{"formula": "K2Li3GaO4", "sg": "P21/c", "case": "+1.6% biaxial strain in the (001) plane", "xc": "HSE06@PBE", "calculated lowest direct band-gap energy E_dir [eV]": 4.966}
{"formula": "trigonal HfSnS4", "sg": "P-3m1", "case": "-0.8% [11-20] uniaxial strain", "xc": "rev-vdW-DF2", "calculated lowest direct band-gap energy E_dir [eV]": 1.511}
{"formula": "trigonal Ca3SiS", "sg": "P3m1", "case": "P = 2 GPa", "xc": "HSE06@PBE", "calculated lowest direct band-gap energy E_dir [eV]": 1.505}
{"formula": "rhombohedral YSc2InN4", "sg": "R-3m", "xc": "TPSS", "calculated lowest direct band-gap energy E_dir [eV]": 1.615}
{"formula": "CuTe2Cl", "case": "2D sheet, under an in-plane biaxial strain of +1.2%", "xc": "r2SCAN", "calculated lowest direct band-gap energy E_dir [eV]": 1.340}
{"formula": "In3GaP4", "sg": "P-43m", "experimental value": "In0.75Ga0.25P (P63mc): band gap = 1.6 eV (nanostructure, 10 K, photoluminescence assigned to band-to-band emission)", "xc": "HSE06@PBE", "calculated lowest direct band-gap energy E_dir [eV]": 1.335}
{"formula": "orthorhombic ordered Sn0.5Ge0.5Se0.5Te0.5", "sg": "Pmn2_1", "case": "+0.75% [100] uniaxial strain", "xc": "GW (G₀W₀@PBE)", "calculated lowest direct band-gap energy E_dir [eV]": 0.725}
{"formula": "monoclinic Mg3Be3Zn2S8", "sg": "C2/m", "case": "P = 2 GPa", "xc": "HSE06@PBE", "calculated lowest direct band-gap energy E_dir [eV]": 2.744}
{"formula": "monoclinic ZrPtS4", "sg": "P2/m", "xc": "vdW-DF2", "calculated lowest direct band-gap energy E_dir [eV]": 0.959}
{"formula": "Ge3Si3N8", "sg": "Pm", "xc": "PBE0@PBE", "calculated lowest direct band-gap energy E_dir [eV]": 5.716}
{"formula": "rhombohedral ordered AgTa0.5Nb0.5O3", "sg": "R3", "case": "(11-20) biaxial strain, ε = +0.8%", "xc": "PBEsol", "calculated lowest direct band-gap energy E_dir [eV]": 1.783}
{"formula": "Mg2SnSiN4", "sg": "I-4", "xc": "PBEsol+D3(BJ)", "calculated lowest direct band-gap energy E_dir [eV]": 2.563}
{"formula": "tetragonal ordered AlP0.25As0.5Sb0.25", "sg": "I-42m", "xc": "PBE", "calculated lowest direct band-gap energy E_dir [eV]": 1.249}
{"formula": "trigonal ordered Al0.75Ga0.25N", "sg": "P3m1", "case": "P = 1.5 GPa", "experimental value": "Al0.75Ga0.25N (alloy, P63mc): band gap = 5.2 eV (film, doped, 295 K, photoluminescence)", "xc": "HSE06@PBE", "calculated lowest direct band-gap energy E_dir [eV]": 4.523}
{"formula": "ordered AlSe0.5S0.5", "case": "2D sheet", "xc": "PBE0@PBE", "calculated lowest direct band-gap energy E_dir [eV]": 4.140}
{"formula": "monoclinic Rb4Si2GeCS2", "sg": "Cm", "xc": "HSE06@PBE", "calculated lowest direct band-gap energy E_dir [eV]": 1.676}
{"formula": "orthorhombic HfSi2N4", "sg": "Imma", "xc": "GFN1-xTB (tight binding)", "calculated lowest direct band-gap energy E_dir [eV]": 0.808}
{"formula": "rhombohedral K2CdSe2O6", "sg": "R-3m", "case": "(0001) biaxial strain, ε = +0.5%", "xc": "PBE", "calculated lowest direct band-gap energy E_dir [eV]": 3.666}
{"formula": "cubic Na2O (sodium oxide)", "sg": "Pn-3m", "xc": "LDA+U", "calculated lowest direct band-gap energy E_dir [eV]": 0.674}
{"formula": "monoclinic La3ScO6", "sg": "Cm", "xc": "HSE06", "calculated lowest direct band-gap energy E_dir [eV]": 5.221}
{"formula": "MgZnO2", "sg": "R3m", "experimental value": "MgZnO2 (alloy, P63mc): band gap = 4.5 eV (film)", "xc": "WC", "calculated lowest direct band-gap energy E_dir [eV]": 1.619}
{"formula": "tetragonal BeCdSi2P4", "sg": "I-4", "case": "P = 4 GPa", "xc": "PBE", "calculated lowest direct band-gap energy E_dir [eV]": 1.383}
{"formula": "rhombohedral barium titanate", "experimental value": "BaTiO3 (tetragonal, P4mm): smallest direct gap = 3.05 eV (single crystal, 298 K, from k^2 extrapolation, optical absorption edge)", "xc": "LDA", "calculated lowest direct band-gap energy E_dir [eV]": 2.241}
{"formula": "tetragonal ordered Ge0.25Si0.75", "sg": "P-4m2", "case": "+3% (100) biaxial strain, out-of-plane dimension fixed", "xc": "GFN1-xTB (tight binding)", "calculated lowest direct band-gap energy E_dir [eV]": 0.419}
{"formula": "monoclinic ordered GeS0.25Te0.75", "sg": "Pm", "xc": "optB88-vdW", "calculated lowest direct band-gap energy E_dir [eV]": 0.378}
{"formula": "Cs2AgYF6", "sg": "Fm-3m", "case": "on the lattice of Cs2NaYF6", "xc": "r2SCAN", "calculated lowest direct band-gap energy E_dir [eV]": 4.109}
{"formula": "tetragonal lead titanate", "sg": "P4mm", "case": "(100) biaxial strain, ε = -1.2%", "xc": "revPBE", "calculated lowest direct band-gap energy E_dir [eV]": 2.821}
{"formula": "trigonal ordered Sn0.8Si0.2Se2", "sg": "P-3m1", "xc": "HSE06", "calculated lowest direct band-gap energy E_dir [eV]": 1.365}
{"formula": "tetragonal hafnium oxide", "case": "(110) biaxial strain, ε = -2%", "experimental value": "unstrained HfO2 (phase not stated): smallest direct gap = 5.9 eV", "xc": "PBEsol", "calculated lowest direct band-gap energy E_dir [eV]": 4.513}
{"formula": "h-boron nitride", "case": "P = 2 GPa", "experimental value": "BN (hexagonal (layered), P63/mmc): smallest direct gap = 6.42 eV (film, 300 K, photocurrent excitation spectroscopy)", "xc": "GW (G₀W₀@PBE)", "calculated lowest direct band-gap energy E_dir [eV]": 4.862}
{"formula": "β-Ge3N4", "sg": "P63/m", "case": "-1.5% uniaxial strain along [1-100]", "xc": "HSE06@PBE", "calculated lowest direct band-gap energy E_dir [eV]": 3.701}
{"formula": "Ca2SiO4", "sg": "P21/c", "case": "-3% uniaxial strain along [100]", "xc": "PBE+D3(BJ)", "calculated lowest direct band-gap energy E_dir [eV]": 4.977}